With PET-OMat-S (machine-learned potential), we obtain for a neutral C vacancy (site 4 of 8) in SiC4 (space group R3m) (40-atom cell, Si-rich) a formation enthalpy of 5.25 eV. Calculations on double perovskite barium zinc tungstate with LDA yield a volume per atom of 12.9 Å³ per atom. Experimentally, it has a volume of 13.37 Å³/atom (diffraction). With PBE, we obtain for Y2ScAlN4 (space group Cm) a shear sound speed (polycrystalline) of 3.340 km s⁻¹ and a θD^el of 449.1 K. Calculations on a (110)-oriented surface of MgO (magnesium oxide) (space group Fm-3m, cubic) (4.5 Å film) with PBE (remark: doubtful: it includes the strain energy of another functional's geometry) yield a surface energy per unit area of 2.28 J m-2. Experimentally, MgO (Fm-3m) has a mean surface energy of 1 J/m² (298 K, in vacuum or inert gas). Calculations on a (111)-oriented surface of cubic cesium zirconium iodide (6.7 Å film) with SCAN yield an ionisation energy of 5.96 eV. With PBEsol, we obtain for a (100)-oriented surface of MoGeSi (space group Cmmm, orthorhombic) (9.3 Å film) a density of states N(E) averaged over approximately EF ± 0.2 eV of 0.569 states/eV per atom. Calculations on HfTiNb2Ge8 (space group C222, orthorhombic) with PBE yield a heat of formation of -0.38 eV atom⁻¹. With LDA, we obtain for a (11-20)-oriented surface of In3P2Sb (space group P3m1, trigonal) (4.3 Å film) a CBM depth below vacuum of 3.71 eV. With PBE0@PBE, we obtain for a (001)-oriented surface of monoclinic zirconia (space group P21/c, monoclinic) (7.8 Å film) a CBM depth below vacuum of 2.19 eV. When ZrO2 (phase not stated) is measured, the electron affinity is 2.07 eV. With PET-MAD-S 1.6 (machine-learned potential), we obtain for SnGe4STe4 (space group R3m, rhombohedral) a polycrystalline shear modulus in the Voigt-Reuss-Hill approximation of 21.35 GPa, a Young's modulus (Voigt–Reuss–Hill average) of 51.68 GPa, an elastic modulus C11 of 78.93 GPa, an elastic modulus C12 of 17.64 GPa, an elastic modulus C13 of 20.76 GPa and an elastic modulus C33 of 26.93 GPa. Calculations on a (0001)-oriented surface of Ag (silver) (space group R-3m, rhombohedral) (4.9 Å film) with WC+SOC (remark: doubtful) yield a density of states N(E) averaged over approximately EF ± 0.2 eV of 0.309 states/eV per atom. With r2SCAN, we obtain for a (11-20)-oriented surface of MoWN2 (space group P-6m2, hexagonal) (7.1 Å film) a density of states N(E) averaged over approximately EF ± 0.2 eV of 0.531 states/eV per atom. With PBE, we obtain for a (111)-oriented surface of L12 Ag3In (4.9 Å film) a surface energy per unit area of 0.55 J m-2. With r2SCAN+rVV10, we obtain for neutral hafnium on the zirconium site (Hf_Zr) in HfZrO4 (HZO) (space group P21/m, monoclinic) (24-atom cell, from the pure elements) (remark: doubtful: it includes the strain energy of another functional's geometry) a formation enthalpy of -0.10 eV. With LDA, we obtain for LiZnP (space group F-43m) (remark: doubtful) an orientationally averaged electronic relative permittivity εr,∞ of 10.05 and an isotropically averaged refractive index n(λ → ∞) of 3.170. Calculations on substitutional iodine on the selenium site (I_Se) (3-fold site) in orthorhombic antimony selenide (1 in 24) with LDA yield a calculated largest Eg near the Fermi energy of 0.526 eV and a calculated energy gap between occupied and unoccupied states of 0.000 eV. As measured, undoped Sb2Se3 (orthorhombic, Pnma) has a band gap of 1.2 eV (0 K, approximate). With PBEsol, we obtain for a neutral vacant germanium site (Vac_Ge) in Ti2SiGe (space group Pmmm, orthorhombic) (32-atom cell, from the pure elements) a formation enthalpy of 2.30 eV. Calculations on a (010)-oriented surface of HfZrMo2C4 (space group C2/m, monoclinic) (4.7 Å film) with PBE yield a density of states N(E) averaged over approximately EF ± 0.2 eV of 0.381 states/eV per atom. Calculations on a neutral vacant aluminum site (Vac_Al) (site 2 of 3) in GaAlN2 (space group P3m1, trigonal) (48-atom cell) with PBE yield a mean outward displacement of first-shell atoms from the defect site of 0.239 Å and a max. displacement of host atoms of 0.240 Å. With LDA, we obtain for neutral indium on the gallium site (In_Ga) (next to 1 As and 3 P) in In2Ga2P3As (space group R3m, rhombohedral) (32-atom cell, from the pure elements) (remark: doubtful: it includes the strain energy of another functional's geometry) a formation enthalpy of 0.05 eV. With PBEsol, we obtain for In3AlGaN2As3 (space group Cm) (remark: doubtful: it includes the strain energy of another functional's geometry) a heat of formation of -0.17 eV atom⁻¹. Calculations on WCoCuAl (space group P4mm) with MACE-MPA-0 (machine-learned potential) (remark: doubtful: it relaxed to a cell whose proportions differ from the given one's by over 8%) yield a volume per atom of 13.0 Å³ per atom. Calculations on Ge substituting for Bi in HfTlAlBi2 (space group P-4m2) (1 in 10) with PBEsol yield a density of states N(E) averaged over approximately EF ± 0.4 eV of 0.640 states/eV per atom. Calculations on BaEuO2 (space group P4/mmm, tetragonal) with r2SCAN (remark: doubtful) yield a density of states N(E) averaged over approximately EF ± 0.4 eV of 0.404 states/eV per atom and a spin polarization near EF of 82.16 %. Calculations on neutral gallium on the niobium site (Ga_Nb) in niobium gallium carbide MAX phase (32-atom cell, from the pure elements) with MACE-MPA-0 (machine-learned potential) yield a formation enthalpy of 2.74 eV. Calculations on neutral sulfur on the tungsten site (S_W) in MoWSSe3 (space group P3m1, trigonal) (24-atom cell) with HSEsol (remark: doubtful) yield a total magnetic moment per cell of 0.499 μ_B and a largest local spin magnetic moment μ_spin of 0.051 μ_B. Calculations on InAlO3 (space group R3c) with SevenNet-l3i5 (machine-learned potential) yield a lowest q = 0 optical phonon frequency ν_opt (minus sign if imaginary) of 145.2 cm^-1. Calculations on a (100)-oriented film of Zr3Si2 (about 11 Å thick, with C for the outermost Si) with LDA yield a density of states N(E) averaged over approximately EF ± 0.2 eV of 0.731 states/eV per atom. With PET-OMat-S+D3(BJ) (machine-learned potential), we obtain for a neutral In interstitial in In3GaSe2S2 (space group P3m1) (32-atom cell, from the pure elements) a formation enthalpy of 1.04 eV. With PET-OMAD-S (machine-learned potential), we obtain for neutral phosphorus on the arsenic site (P_As) in Al6P5As (space group P-4m2, tetragonal) (48-atom cell, from the pure elements) a formation enthalpy of -0.30 eV. Calculations on GeCSi6 (space group Cm, monoclinic) with PBEsol yield a volume per atom of 17.9 Å³ per atom. With r2SCAN, we obtain for GaAlAsSb (space group R3m, rhombohedral) (remark: doubtful: it includes the strain energy of another functional's geometry) a heat of formation of -0.37 eV atom⁻¹.